Simulation summary

Al2AsSb (R3m) ([1-100], [0001] shear strain component = +4.5%) was studied in LDA, where its lowest zone-centre optic mode frequency (negative when imaginary) equals 55.58 cm^-1.
Li2TaNbS6 (Pmc21) was studied in MACE-MPA-0 (machine-learned potential), where its formation energy per atom equals -1.03 eV atom⁻¹.
Within MACE-MPA-0 (machine-learned potential), ilmenite CdTiO3 (R-3) is found to have a volume of 12.2 Å3/atom. In the lab, it shows a volume of 11.85 Å³/atom (diffraction).
Within PBE, Mn2As (P4/nmm) (FM) is found to have a magnetic moment of 1.63 Bohr magnetons per atom.
A 2D slab of MnF2 was studied in r2SCAN, where its largest on-site spin moment equals 4.621 μ_B.
Within MACE-MPA-0+D3(BJ) (machine-learned potential), ZnCuSn2O6 (Cm) (remark: doubtful: it relaxed to a cell whose proportions differ from the given one's by over 8%) is found to have a K_0 of 74 GPa.
Within PBE, AlInN2 (P4/mmm) (at the lattice parameters of ScInN2) (remark: doubtful) is found to have a hole effective mass m_h* harmonically averaged over directions of 0.445 m₀.
Mg3CdZn4O8 (Pm) was studied in WC, where its theoretical min. direct gap equals 0.858 eV.
Within r2SCAN, BaPbSn2O6 (Cm) (remark: doubtful) is found to have a hole effective mass m_h* harmonically averaged over directions of 1.427 m₀.
In4NPAs2 (Cm) ((001) in-plane biaxial strain of +2.4%) was studied in PBEsol, where its strain energy equals 7.528 meV atom⁻¹ and its mean biaxial stress (tension positive) equals 2.148 GPa.
LiPd4Au2Cd (Pmmm) was studied in PBE (remark: doubtful: it includes the strain energy of another functional's geometry), where its formation energy per atom equals -0.19 eV atom⁻¹.
Zr3MoSi4 (Pm) (on the lattice of Ti3MoSi4) was studied in PBE, where its DOS near E_F (about ±0.2 eV) equals 0.507 states/eV per atom.
Sr2TiNbO6 (P4/mmm) (+1.2% biaxial strain in the (110) plane) was studied in WC, where its DOS near E_F (about ±0.2 eV) equals 0.213 states/eV per atom, its strain energy equals 4.389 meV atom⁻¹ and its mean biaxial stress (tension positive) equals 4.513 GPa.
Within HSE06, ZrMoS4 (P2/m) is found to have a largest on-site spin moment of 1.341 μ_B.
Hg2Be2S3Se (P3m1) was studied in PBE (remark: without LO-TO splitting), where its highest Γ-point phonon frequency equals 601 cm^-1.
Within GFN1-xTB (tight binding), a 2D slab of NbWS4 (biaxially strained in plane by +2%) is found to have a DOS near E_F (about ±0.2 eV) of 0.884 states/eV per atom, a strain energy of 8.064 meV atom⁻¹ and a mean in-plane stress (σ_xx + σ_yy)/2 (negative in compression) of 1.831 N/m.